{"formula": "HfO₈SiTiZr", "sg": "No. 25", "xc": "HSE", "calculated band-gap energy [eV]": 4.53}
{"formula": "RbBr (rubidium bromide)", "case": "(001) film, about 10 Å thick, with cesium in place of the outermost rubidium", "xc": "GGA-PBEsol", "conduction band minimum below the vacuum level [eV]": 1.18}
{"formula": "δ′-niobium nitride", "sg": "No. 194", "xc": "GGA-PBE", "atomic volume [Å^3/atom]": 10.7, "experiment": "volume 10.55 Å³/atom (diffraction)"}
{"formula": "SnSiGe2", "sg": "I-42d", "case": "As substituting for Ge, 1 in 16", "xc": "SevenNet-l3i5 (machine-learned potential)", "substitution energy E_sub [eV]": 0.17}
{"formula": "MgN₈Si₄Zn₃", "sg": "No. 1", "xc": "r²SCAN", "hole effective mass (harmonic mean over directions) [m₀]": 1.165}
{"formula": "Al₂GaInSe₃Te", "sg": "No. 8", "case": "sheet, 4L", "xc": "optB88-vdW", "calculated smallest valence-to-conduction band gap at the same k-point [eV]": 0.849}
{"formula": "ordered Hg₀.₅Zn₀.₅Te", "sg": "No. 160", "xc": "MACE-MPA-0 (machine-learned potential)", "atomic volume [Å^3/atom]": 33.3}
{"formula": "HgMg₄S₄Se₂Zn", "sg": "No. 8", "case": "point defect N_S (site 1 of 4), 1 of 8 replaced", "xc": "GGA-PBE", "substitution energy E_sub [eV]": 3.63}
{"formula": "FeB-type NiY (010) surface", "case": "6.1 Å slab", "xc": "GGA-PBEsol", "vacuum work function [eV]": 3.55}
{"formula": "rutile GeO2", "sg": "P42/mnm", "xc": "TPSS", "remark": "doubtful: it includes the strain energy of another functional's geometry", "heat of formation [eV per atom]": -1.67, "experiment": "formation enthalpy -580 kJ/mol (α, tetragonal)"}
{"formula": "h-Al₂Ti (010) surface", "case": "18.2 Å slab", "xc": "GGA-PBEsol", "vacuum work function [eV]": 4.32}
{"formula": "ordered In₀.₄Al₀.₆P (100) surface", "sg": "No. 44", "case": "8.0 Å slab", "xc": "GGA-PBE", "VBM depth below vacuum [eV]": 5.59}
{"formula": "B2 AuLu (110) surface", "case": "15.0 Å slab", "xc": "AM05", "remark": "doubtful: it includes the strain energy of another functional's geometry", "E_surf [J m-2]": 1.37}
{"formula": "Al₃Ga₂N₆Y", "sg": "No. 8", "case": "point defect Ga_Al⁰ (site 1 of 3), calculated in a cell of 36 atoms", "xc": "GGA-PBE", "mean outward displacement of first-shell atoms from the defect site [angstrom]": 0.053, "maximum atomic displacement in the host lattice [angstrom]": 0.061}
{"formula": "baddeleyite-type NOTa (010) surface", "case": "5.0 Å slab", "xc": "BLYP", "remark": "doubtful: it includes the strain energy of another functional's geometry", "E_surf [J m-2]": 2.78}
{"formula": "BaSrTi2O6", "sg": "Pm", "case": "neutral O interstitial, 30-atom cell, from the pure elements", "xc": "GGA-PBE", "remark": "doubtful: it includes the strain energy of another functional's geometry", "energy of formation [eV]": 2.01}
{"formula": "Al₄AsP₂Sb (11-20) surface", "sg": "No. 160", "case": "8.0 Å slab", "xc": "r²SCAN+rVV10", "E_surf [J m-2]": 0.87}
{"formula": "LiGaS₂ (lithium thiogallate)", "sg": "No. 156", "case": "(11-20) surface, 7.6 Å slab", "xc": "PET-MAD-S 1.6 (machine-learned potential)", "E_surf [J m-2]": 0.30}
{"formula": "RuAl (ruthenium aluminide)", "case": "(110) film, about 12 Å thick, with magnesium in place of the outermost aluminum", "xc": "LDA", "electronic density of states near the Fermi level (within about 0.2 eV) [states/eV per atom]": 1.048}
{"formula": "Ge₂Ni₂Pd₃SiV", "sg": "No. 6", "xc": "GGA-PBEsol", "heat of formation [eV per atom]": -0.40}
{"formula": "YScAlN3", "sg": "P3m1", "case": "(11-20) surface, 9.5 Å film", "xc": "GGA-PBEsol", "VBM depth below vacuum [eV]": 3.21}
{"formula": "Al₄Li₅", "sg": "No. 12", "case": "point defect Zn_Al (next to 3 Al and 11 Li), 1 of 32 replaced", "xc": "GGA-PBE", "substitution energy E_sub [eV]": -0.13}
{"formula": "Al₂Ba₃Si₂ (010) surface", "sg": "No. 71", "case": "7.7 Å slab", "xc": "GGA-PBE", "electronic density of states near the Fermi level (within about 0.2 eV) [states/eV per atom]": 0.720}
{"formula": "ordered Ga₀.₅Al₀.₅N", "sg": "No. 156", "case": "ε_biaxial = +1.6%, strain plane (0001)", "xc": "mBJ", "calculated largest E_g near the Fermi energy [eV]": 3.780, "calculated energy gap between occupied and unoccupied states [eV]": 3.780}